DFT results

According to SevenNet-0 (machine-learned potential), rock-salt neptunium monophosphide has a bulk modulus of 71 GPa.
At the PET-OMat-S+D3(BJ) (machine-learned potential) level, BiTe2I4 (P-1) shows a bulk modulus of 9 GPa.
According to PET-OMat-S (machine-learned potential), tetragonal Mn4SSe2Te (I-42m, no. 121) (remark: not the ground state) has a bulk modulus of 42 GPa.
According to r²SCAN, tetragonal Co2Fe4MnPd (I4/mmm, no. 139) has a bulk modulus of 163 GPa.
At the PET-OMat-S (machine-learned potential) level, orthorhombic Co3Fe2Ni2Pd (Cmmm, no. 65) shows a bulk modulus of 182 GPa.
At the LDA level, trigonal antimony tribromide (SbBr3) (P-31m, no. 162) shows a bulk modulus of 14 GPa.
According to LDA, full-Heusler Co2FeGe has a bulk modulus of 230 GPa.
At the HSE level, tetragonal Ir5Ru4 (I4/mmm, no. 139) shows a bulk modulus of 384 GPa.
At the r²SCAN level, cubic FeRe7 (Fm-3m, no. 225) (remark: doubtful) shows a bulk modulus of 346 GPa.
At the rigid-ion Morse (force field) level, rhombohedral Al2O6Zn3 (R3m, no. 160) shows a bulk modulus of 197 GPa.
At the PET-OMat-S (machine-learned potential) level, cubic AlNbRu4 (F-43m, no. 216) shows a bulk modulus of 231 GPa.
At the MACE-MPA-0 (machine-learned potential) level, Ba4Pd (Pm-3m) (on the lattice of Ba4Ni) shows a bulk modulus of 18 GPa.
According to r²SCAN, Gd3Al5O12 (Ia-3d) (on the lattice of Gd3Ga5O12) has a bulk modulus of 137 GPa.
At the MACE-MPA-0 (machine-learned potential) level, tetragonal Mn6N2SiZn (P4/mmm, no. 123) shows a bulk modulus of 145 GPa.
According to PET-OMAD-S (machine-learned potential), hexagonal GeNbRu (P-6m2, no. 187) has a bulk modulus of 208 GPa.
At the SevenNet-l3i5 (machine-learned potential) level, Mn23C6 (Fm-3m) (at 1.5 GPa) shows a bulk modulus of 260 GPa.
According to GGA-PBEsol, hexagonal Al3Pd2U (P6/mmm, no. 191) (remark: not the ground state) has a bulk modulus of 133 GPa. As measured, it has a bulk modulus of 159 GPa (powder, 295 K, synchrotron XRD in diamond anvil cell).
According to r²SCAN, cubic Br3HgK (Pm-3m, no. 221) has a bulk modulus of 28 GPa.
At the PET-OMat-S (machine-learned potential) level, tetragonal Fe4Pd3Pt (I4/mmm, no. 139) shows a bulk modulus of 97 GPa.
At the r²SCAN level, orthorhombic O4ScW (Cmmm, no. 65) shows a bulk modulus of 221 GPa.
At the r²SCAN level, rhombohedral Li2Lu2PbPd2Si (R3m, no. 160) shows a bulk modulus of 94 GPa.
At the GGA-PBEsol level, Sr3SnH2 (Cmcm) shows a bulk modulus of 30 GPa.
At the HSE level, cubic C2InLa6Sb (Fm-3m, no. 225) shows a bulk modulus of 66 GPa.
At the rigid-ion Morse (force field) level, trigonal magnesium orthogermanate (Mg2GeO4) (P-3m1, no. 164) shows a bulk modulus of 108 GPa. In experiments on Mg2GeO4 (Pnma), the bulk modulus is 120 GPa (Brillouin spectroscopy).